Computed values

## PdPtTe2 (space group P-3m1), +1.2% strain applied along the [1-100] axis
DFT-PBEsol results
volume: 21.2 Å³ per atom

## MnO6Se2 (space group P21/c), +3% strain along the [001] axis, no transverse cell relaxation
DFT-r2SCAN results
remark: doubtful
hole effective mass (harmonic mean over directions): 3.218 m₀

## face-centered cubic Ru
GFN1-xTB (tight binding) results
Θ_D (elastic): 482.8 K
experiment: Ru (A3, P63/mmc): Debye temperature = 580 K

## BiSbTe3, 2D form
HSE06@PBE results
calculated electronic band gap: 1.19 eV

## cubic CaO3Ru
DFT-PBEsol results
remark: not the ground state
volume: 11.6 Å³ per atom
experiment: CaO3Ru (Pnma): volume = 11.29 Å³/atom (diffraction)

## NbO6Pb2Sc (space group Amm2), -3% isotropic strain within the (100) plane
DFT-PBEsol results
remark: doubtful
electron effective mass: 0.96 m₀

## As5Ga4In2P (space group Pm), +1.6% isotropic strain within the (001) plane
DFT-PBE results
strain energy per atom: 4.792 meV per atom
average of the two in-plane principal stresses (tension taken as positive): 1.925 GPa

## InSe4Ta (space group Cmmm)
MACE-MPA-0 (machine-learned potential) results
remark: without LO-TO splitting
highest optical phonon frequency at Γ: 213 cm^-1

## BaPd2SbBi (space group Pmm2), +2.4% biaxial strain in the (001) plane, other dimensions held
DFT-PBE results
D(E) averaged from about 0.2 eV below to about 0.2 eV above E_F: 0.585 states/eV per atom
strain energy per atom: 12.49 meV per atom
average of the two in-plane principal stresses (tension taken as positive): 2.988 GPa

## AlCd3 (space group P4/mmm)
DFT-PBE results
formation energy from the elements: 0.09 eV/atom

## CoGe2 (space group Cmce), ε_biax = +1% in the (001) plane, all other strains zero
DFT-PBEsol results
average distance from each atom to its closest neighbor: 2.456 Å
shortest Co–X distance (X in the first shell): 2.455 Å
longest Co bond length in the first coordination shell: 2.530 Å

## CoMo2 (space group Fm-3m)
DFT (LDA) results
remark: not the ground state; doubtful
total magnetic moment per atom: 0.00 μB/atom

## AlLa2O6Sc (space group I4/m)
DFT-PBEsol results
hole effective mass (harmonic mean over directions): 0.959 m₀

## ordered ScIn0.5Ga0.5O3 (space group P-3m1)
MACE-MPA-0+D3(BJ) (machine-learned potential) results
bulk modulus K: 155 GPa

## AlNbRu2 (space group P4/mmm)
DFT-PBE results
directionally averaged resistivity–mean free path product: 20.21 10⁻¹⁶ Ω m²
bulk resistivity × MFP, basal plane: 16.22 10⁻¹⁶ Ω m²
ρλ figure of merit for c-axis transport: 39.75 10⁻¹⁶ Ω m²
Poisson's ratio ν_H in the Hill approximation: 0.290
longitudinal wave velocity of the polycrystalline aggregate: 6.361 km s⁻¹
transverse wave speed c_T in a polycrystalline solid: 3.459 km s⁻¹

## FeNi2O4 (space group Fd-3m), ε_biax = -2.25% in the (001) plane, all other strains zero
DFT-PBE results
remark: doubtful
D(E) averaged from about 0.4 eV below to about 0.4 eV above E_F: 0.707 states/eV per atom